cristobalite-like germanium diselenide [I4̄2d] by r2SCAN+rVV10 -> volume per atom 27.0 Å3/atom
Fe₅Pt₃ [Cmmm] by r2SCAN meta-GGA -> volume per atom 13.6 Å3/atom
Hf11Nb5N16 [I4mm] by r2SCAN meta-GGA -> volume per atom 11.4 Å3/atom
CsNb4Si4Sb4 [Cmmm] by r2SCAN+rVV10 -> volume per atom 24.8 Å3/atom
rocksaline MgN₂W by r2SCAN+rVV10 -> volume per atom 9.6 Å3/atom
NaZrIr5Si2 [P4/mmm] by r2SCAN meta-GGA -> volume per atom 15.9 Å3/atom
V3W13SnBi [I4mm] by r2SCAN meta-GGA -> volume per atom 16.9 Å3/atom
As₂Eu₄O [I4/mmm] by r2SCAN+rVV10 -> volume per atom 25.1 Å3/atom; vs experiment: volume 26.57 Å³/atom (diffraction)
Ag₄O₅Te [C2/c] by r2SCAN+rVV10 -> volume per atom 13.4 Å3/atom
LiCu15B16OSe31 [P1] by r2SCANh -> volume per atom 16.7 Å3/atom
Ag8BeAl7O16 [R-3m] by r2SCAN meta-GGA -> volume per atom 10.8 Å3/atom
ZrSi [Cmcm] by r2SCAN meta-GGA -> volume per atom 17.9 Å3/atom; vs experiment: ZrSi (Pnma): volume 17.41 Å³/atom (diffraction)
IO₇SeTl [P1̄] by r2SCAN+rVV10 -> volume per atom 14.6 Å3/atom
Nb5C4N [I4/m] by r2SCAN meta-GGA -> volume per atom 11.2 Å3/atom
As₂Cu₃Ga₅S₆ [I4̄3m], ISPIN = 1 by r2SCAN meta-GGA -> volume per atom 19.6 Å3/atom
YFe4Ge2 [P42/mnm] by r2SCAN meta-GGA -> volume per atom 15.2 Å3/atom